First-principles data

DFT-r2SCAN gives indium osmium oxide (In2Os2O7) in Fd-3m (at the lattice parameters of Bi2Os2O7) a net spin moment of 0.4 Bohr magnetons per atom.
In experiments on unstrained MnFe2Si (Fm-3m), the saturation moment per atom is 0.65 μB (magnetization). DFT-PBEsol gives manganese iron silicide (MnFe2Si) in Fm-3m (uniaxial [111] strain of +2%) a net spin moment of 0.8 Bohr magnetons per atom.
DFT-r2SCAN predicts that calcium manganese oxide (Ca3MnO4) in C2/m has a net spin moment of 0.6 Bohr magnetons per atom.
BLYP gives MnHI in P6_3/mmc a net spin moment of 1.6 Bohr magnetons per atom.
DFT-r2SCAN gives Co3PtPd8Ni4 intermetallic in R3m a net spin moment of 0.7 Bohr magnetons per atom.
revTPSS gives orthorhombic yttrium chromite (under biaxial strain of +2% in the (100) plane, other dimensions fixed) (remark: not the ground state) a net spin moment of 0.6 Bohr magnetons per atom.
When Ni (Fm-3m) is measured, the saturation moment per atom is 0.604 μB (extrapolated to 0 K). PW91 gives hcp nickel in P6_3/mmc a net spin moment of 0.7 Bohr magnetons per atom.
When HoN (Fm-3m) is measured, the saturation moment per atom is 4.6 μB (0 K). r2SCAN+rVV10 predicts that NaCl-type holmium nitride has a net spin moment of 2.0 Bohr magnetons per atom.
DFT-r2SCAN predicts that magnesium chromium manganese oxide (Mg2Cr2MnO8) in Pmn2_1 has a net spin moment of 0.5 Bohr magnetons per atom.
LAK predicts that niobium ruthenium iridium oxide (Nb2RuIrO8) in Cmmm has a net spin moment of 0.1 Bohr magnetons per atom.
DFT-PBEsol gives Fe2Co3Ni3 in P4mm (-1.5% biaxial strain in the (001) plane) a net spin moment of 1.5 Bohr magnetons per atom.
SCAN predicts that FeWSn2 in P21 (+2.4% biaxial strain in the (010) plane) has a net spin moment of 0.6 Bohr magnetons per atom.